crystal, space group, functional, average volume per atom [Å³ per atom], experiment
La2FeSn4, Amm2, r2SCAN, 27.1, -
Ta4InBi8Y3O28, P2/m, r2SCANh, 14.3, -
NiSe (nickel monoselenide), R-3m, r2SCAN+rVV10, 16.5, NiSe (P63/mmc): volume 15.55 Å³/atom (diffraction)
Zr16InLu15O56, C2, r2SCAN, 15.7, -
Al2IrFe, P4/mmm, r2SCAN, 13.0, -
ζ-Fe2N-type tungsten hemicarbide, -, PBEsol, 12.3, -
Ga3Ca3N5, P-1, r2SCAN, 13.8, -
LiYGe, F-43m, r2SCAN+rVV10, 23.7, -
In4IrLa, Cmcm, r2SCAN, 23.9, -
MgSc2S4, Fd-3m, r2SCAN+rVV10, 21.4, volume 21.43 Å³/atom (diffraction)
AlZnSbTe, Pmn21, r2SCAN+rVV10, 28.6, -
NiRu5, P-62m, r2SCAN, 13.0, -
pararammelsbergite (nickel diarsenide), -, r2SCAN, 16.0, volume 15.86 Å³/atom (diffraction)
CuK2P, Cmcm, r2SCAN, 26.0, -
CdHgMg2S4, Pc, r2SCAN+rVV10, 23.8, -
CuIn2AsTe2, I-4m2, r2SCAN, 29.7, -
In2AsSe, P4/mmm, PBEsol, 23.2, -
CoSn2 (cobalt distannide), I4/mcm, r2SCAN, 18.2, volume 18.42 Å³/atom (diffraction)
Zr4Sc2MgO12, P-1, r2SCAN, 11.6, -
Cu4ScLa, P6/mmm, r2SCAN+rVV10, 17.7, -
ZnMgSi2P4, I-4, r2SCAN, 19.9, -
zinc-blende indium monophosphide, -, HSEsol, 25.0, volume 25.41 Å³/atom (diffraction)
TaNaN2, R-3m, r2SCAN, 11.9, -
tetragonal strontium molybdate(VI), -, r2SCAN, 14.6, volume 14.55 Å³/atom (diffraction)
Y2P4O13, C2221, r2SCAN+rVV10, 13.6, volume 13.56 Å³/atom (diffraction)
Cs4SCl2, I41/amd, r2SCAN+rVV10, 42.8, -
Cu2ZnSiTe2S2, Fmm2, r2SCAN, 22.0, -
NbCuK2Se4, Fddd, r2SCAN, 29.5, -
Ni12Fe3V, P4/mmm, r2SCAN, 10.9, -
cubic KSF, Fm-3m, r2SCAN+rVV10, 13.9, volume 14.99 Å³/atom (diffraction)
CrNi8Zn7O16, C2/m, HSE06, 9.5, -
A15 Mo3Ge, -, r2SCAN, 15.0, -